According to rigid-ion Morse (force field), zinc silicate (No. 121) has a volume of 12.3 Å³ per atom. When Zn2SiO4 (R-3) is measured, the volume is 12.46 Å³/atom (diffraction).

According to r2SCAN meta-GGA, Hg$_3$ZnS$_2$Te$_2$ (No. 25) (-2.4% biaxial strain in the (001) plane) has a lattice constant a of 4.204 Å, a lattice constant b of 4.264 Å, a lattice constant c of 12.63 Å, a density of 7.238 g/cm³, a mean distance to the nearest neighbour of 2.596 Å and a shortest distance from S to its first shell of neighbours of 2.409 Å.

According to HSE06 hybrid DFT, Pb$_2$CdS$_3$ (No. 63) has a formation energy of -0.58 eV per atom.

At the r2SCAN50 level, cubic perovskite calcium stannate (No. 221) shows a volume of 12.5 Å³ per atom. Experimentally, CaSnO3 (Pm-3m) has a volume of 10.97 Å³/atom (diffraction).